Computed values

r2SCAN+rVV10 run on LiO8ScW2 in C2/c finished: magnetic moment per atom = 0.00 μ_B/atom
strained cells' stresses (r2SCAN) run on AgAlCd2S4 in I-4 finished: longitudinal (P-wave) modulus fed into AMSET = 90 GPa
hybrid DFT (HSE06) run on O6Sc2U in P4_2/mnm finished: magnetic moment per atom = 0.00 μ_B/atom
r2SCAN+U run on Cr2F5 in C2/c finished: noncollinear stabilization energy relative to the most stable collinear configuration = 0.4 meV per magnetic atom, non-collinear energy gain ΔE at fixed cell and atomic positions = 0.0 meV per magnetic atom, energy lowering from the most stable planar or collinear to a non-coplanar spin structure = 0.0 meV per magnetic atom, energy gain of the lowest magnetic state found (collinear or noncollinear) over the trial's own order = 0.4 meV per magnetic atom, angle between the closest noncollinear magnetic moments = 20 deg, net magnetization per magnetic atom after relaxation of the spin directions = 0.00 Bohr magnetons
first-order quasi-harmonic phonons in HSE06 (with r2SCAN's k-mesh correction) run on Ir2PdSc4 in R-3m finished: quasi-harmonic atomic volume at 300 K (HSE06) = 19.03 Å^3/atom, absolute ratio of negative- to positive-Grüneisen mode contributions to thermal expansion at 300 K (HSE06) = 0.00 %
r2SCAN+rVV10 run on Cu(111) in Fm-3m finished: work function φ = 4.96 eV [expt.: work function 4.85 eV ((111) face)]
Ziman's formula (on r2SCAN's electron-phonon coupling, with PBEsol's spin-orbit correction) run on YPd2Au4 in I4/mmm finished: phonon-limited TCR at 300 K (r2SCAN, including any SOC correction) = 0.343 % per K
DFT (r2SCAN) run on AsSc5Te5 in C2/m finished: ρ = 5.36 g/cm^3, E_hull (compound itself excluded from the hull) = 47 meV per atom, E_coh per atom = 4.56 eV per atom, DOS(E_F) = 0.44 per eV per atom
r2SCAN, for the best-conducting or the mean polarisation run on BMoNb in Cmcm (remark: above a zero of ε1 at 1.13 eV that is too damped to count) finished: lowest plasmon energy (best-conducting or mean polarization) = 23.08 eV
r2SCAN+rVV10, from the Fermi surface run on InLiMg in P6_3/mmc finished: ⟨ħω_p⟩ = 5.29 eV
r2SCAN+rVV10 run on Bi8Pd3Rh in P2/m finished: volume = 25.9 Å^3/atom
DFT (r2SCAN) run on A15 Mo3Si in Pm-3n, (211) surface finished: work function φ = 4.24 eV
isotropic Eliashberg theory in r2SCAN run on NSiZr2 in P6_3/mmc finished: superconducting transition temperature from isotropic Eliashberg theory = 6.4 K
r2SCAN, quasi-harmonic to first order run on Cr4GaTe8 in F-43m finished: average linear CTE at 300 K (r2SCAN) = 12.3 ppm/°C, r2SCAN average linear TEC in the range 300–1000 K = 12.9 ppm/°C, r2SCAN Grüneisen parameter γ at 300 K = 0.99, r2SCAN thermal pressure coefficient at 300 K = 1.42 MPa/K
Boltzmann equation in r2SCAN+U+rVV10 run on Co8LiO16 in P-1 (remark: without scattering by spins) finished: lattice thermal conductivity along the least conductive direction at 300 K (BTE, r2SCAN+U) = 2.03 W/(m K), lattice thermal conductivity anisotropy κ_max/κ_min at 300 K (r2SCAN+U, BTE) = 35.50, orientation-averaged phonon thermal conductivity at 300 K calculated with vdW-corrected r²SCAN+U = 45.4 W/(m K)
PBEsol, with HSE06's band energies run on AgInTe4Zn2 in I-42m finished: weighted hole mobility μ(m*_DOS/m_e)^(3/2) = 53 cm²/Vs, hole mobility perpendicular to the c axis in a tetragonal, trigonal or hexagonal crystal = 230 cm²/Vs
r2SCAN+U+rVV10 run on spinel Cr2MgO4 finished: maximum on-site magnetic moment = 2.44 Bohr magnetons, μ_0M = 0.00 T, energetic preference for ferromagnetism over the lowest-lying alternative ordering = -28 meV per magnetic atom [expt.: ordered moment 2.2 μB (spinel, for Cr)]
r2SCAN+U run on Sm2V2O7 in Fd-3m (remark: 4f moments left out) finished: maximum on-site magnetic moment = 0.86 Bohr magnetons, μ_0M = 0.18 T, energetic preference for ferromagnetism over the lowest-lying alternative ordering = 6 meV per magnetic atom
r2SCAN+U run on La2MgNiO6 in R-3 finished: volume = 11.4 Å^3/atom
r2SCAN+rVV10 run on CsO2Tb in P6_3/mmc finished: volume = 18.4 Å^3/atom
DFT (r2SCAN) run on Ag3Sb(012) in Pmmn finished: surface energy per unit area = 0.56 J/m^2
DFT (r2SCAN) run on FeZn7(111) in Fm-3m finished: surface energy per unit area = 0.80 J/m^2
rev-vdW-DF2 run on GaRhSr2 in R3m finished: ρ = 4.50 g/cm^3, E_hull (compound itself excluded from the hull) = 5 meV per atom, DOS(E_F) = 0.71 per eV per atom
r2SCAN, with independent particles run on SrRhCd2 in Cmcm finished: imaginary refractive index k of the film at 365 nm = 2.33, n (film, λ = 365 nm) = 1.23